Ga2 In1 O6 Sc1 [P3̄m1]; PBE; calculated electronic band gap 1.94 eV
F3 Li2 Na1 [P2/m]; HSE06@PBE; calculated electronic band gap 9.85 eV
Au2 Ba1 Se2 [I4/mmm]; LDA; calculated electronic band gap 0.00 eV
Mo3 N7 W4 [P6̄m2], P6̄m2 site ordering, fraction of unlike pairs = 14%; r2SCAN; calculated electronic band gap 0.00 eV
C1 Cs1 N1 Te1 [Pnma]; RPBE; calculated electronic band gap 3.13 eV
ordered Hf₀.₂₅Zr₀.₇₅N [C2/m], uniaxial strain ε = +0.8% along [010]; rev-vdW-DF2; calculated electronic band gap 0.00 eV
In1 O7 Sc1 Si2 [C2]; HSEsol; calculated electronic band gap 5.14 eV
La1 O4 Ta1 [P2/c]; PBE; calculated electronic band gap 3.98 eV
N2 Sc1 Y1 [P4/mmm]; r2SCAN; calculated electronic band gap 0.46 eV
TiWS3Se [P3m1], +0.75% biaxial strain in the (0001) plane; PBE+D3(BJ); calculated electronic band gap 0.00 eV
smithsonite (ZnCO₃), (0001)-plane biaxial strain: +1%; PBEsol; calculated electronic band gap 3.62 eV
ordered Ge₀.₂₅Si₀.₇₅O₂ [P2/m], (010)-plane biaxial strain: -1%; HSE03; calculated electronic band gap 5.82 eV
ordered Ba₀.₅Sr₀.₅TiO₃ [Pmm2], (100)-plane biaxial strain: -0.5%; PBEsol (remark: doubtful: the cells may differ in a second way, such as a distortion that only some of them made, so their differences needn't come from the stated change); calculated electronic band gap 1.96 eV; vs experiment: Ba0.5Sr0.5TiO3 (alloy, Pm-3m): band gap = 3.46 eV (film, optical absorption edge)
Ge1 Hf1 O8 Zr2 [P1], +1.5% uniaxial deformation along [100], cell otherwise fixed; HSE06@PBE; calculated electronic band gap 5.68 eV
gamma-TaNO; PBE; calculated electronic band gap 2.21 eV; vs experiment: band gap = 2.03 eV (powder, optical)
ordered Ga₀.₅Al₁.₅O₃ [R3], (0001)-plane biaxial strain: -1.2%; PBEsol; calculated electronic band gap 4.67 eV; vs experiment: Ga0.5Al1.5O3 (alloy, R-3c): band gap = 7.88 eV (film, XPS energy-loss onset)